When Li2HgSnTe4 (I-42m) is calculated with r²SCAN+rVV10, the bulk modulus is 29 GPa. When barium digermanate (BaGe<sub>2</sub>O<sub>5</sub>) (Cmce) is calculated with PBEsol, the bulk modulus is 108 GPa. When CuGa<sub>2</sub>AsSe<sub>2</sub> (I-4m2) (temperature: 300) is calculated with Boltzmann equation in the hybrid HSE06, the mean lattice thermal conductivity at 300 K by the Boltzmann equation in HSE06 is 8.60 W/(m K), the lattice thermal conductivity in its worst direction at 300 K by the Boltzmann equation in HSE06 is 6.21 W/(m K), the ratio of the best direction's lattice thermal conductivity to the worst's at 300 K by the Boltzmann equation in HSE06 is 1.58, the mean width of the phonons, as a share of their frequency, at 300 K by the Boltzmann equation in HSE06 is 1.51 % and the share of the lattice thermal conductivity that is tunnelling between modes at 300 K by the Boltzmann equation in HSE06 is 1.07 %. We ran r2SCAN on Hf2SnC MAX phase (P63/mmc) and found that its computed band gap is 0.00 eV. We ran r²SCAN's bands fitted to HSE06's (with spin-orbit coupling) on CuGaSiSe<sub>4</sub> (I-4) and found that its band gap of the bands used, in HSE06 with spin-orbit coupling is 2.57 eV. We ran r2SCAN on antiperovskite Ce<sub>3</sub>AlN and found that its density is 6.39 g/cm³, its energy above competing phases is -25 meV/atom, its cohesive energy is 4.94 eV/atom and its states at Fermi level is 0.87 per eV per atom. When CaGa<sub>4</sub>O<sub>7</sub> (C2/c) (temperature: 300, mass of: Ca, mass: 87.6) is calculated with Boltzmann equation in r²SCAN, with Ca's mass set to 87.6, the share of the lattice thermal conductivity that is tunnelling between modes at 300 K by the Boltzmann equation in r2SCAN, with one element's mass changed is 6.63 %, the share of the heat-carrying phonons' scattering that is by four-phonon collisions at 300 K by the Boltzmann equation in r2SCAN, with one element's mass changed is 8.4 %, the free path beyond which half of the heat is carried at 300 K by the Boltzmann equation in r2SCAN, with one element's mass changed is 40.9 nm, the lattice thermal conductivity along a at 300 K by the Boltzmann equation in r2SCAN, with one element's mass changed is 5.56 W/(m K), the lattice thermal conductivity along b at 300 K by the Boltzmann equation in r2SCAN, with one element's mass changed is 5.34 W/(m K) and the lattice thermal conductivity along c at 300 K by the Boltzmann equation in r2SCAN, with one element's mass changed is 8.04 W/(m K). We ran r2SCAN on the Y<sub>3</sub>Ni<sub>6</sub>Zn<sub>5</sub> (011) surface (Immm) (no spin) and found that its surface energy is 1.47 J/m². We ran r²SCAN+rVV10 on 2H-MoTe2 (P63/mmc) and found that its density is 7.57 g/cm³, its energy above competing phases is -79 meV/atom and its cohesive energy is 3.98 eV/atom. Measurements on it find a density of 7.7 g/cm³ and a cohesive energy of 4.05 eV per atom (heats of formation). We ran r2SCAN on Mn8Rh (I4/mmm) and found that its largest atomic moment is 3.68 μB, its magnetisation is 0.00 T, its size of the spin polarisation at Fermi level is 11 % and its lead of parallel spins over the best other order is -270 meV per magnetic atom. We ran r2SCAN on TiTa<sub>4</sub>W<sub>3</sub> (Pmmm) and found that its bulk modulus is 228 GPa. We ran HSE06 on V<sub>4</sub>O<sub>7</sub>F<sub>5</sub> (P1) and found that its free path beyond which half of the heat is carried at 300 K by the Boltzmann equation in HSE06 is 4.2 nm and its share of the heat-carrying phonons' scattering that is by four-phonon collisions at 300 K by the Boltzmann equation in HSE06 is 20.0 %. We ran r²SCAN, from the optical spectrum on delafossite palladium cobalt oxide and found that its plasma energy of the free electrons is 3.77 eV. Experiment gives it a plasma energy of 4.09 eV (single crystal, in the basal plane, Drude fit to the optical conductivity). We ran r²SCAN+U on the NiSnF<sub>4</sub> (100) surface (C2/c) and found that its surface energy is 0.15 J/m². We ran r2SCAN on HfZr<sub>2</sub>Ir<sub>3</sub> (Cmcm) and found that its energy of formation is -0.96 eV per atom. We ran r2SCAN on Pb4Os6O19 (I23) and found that its shear modulus is 51 GPa and its Young's modulus is 136 GPa.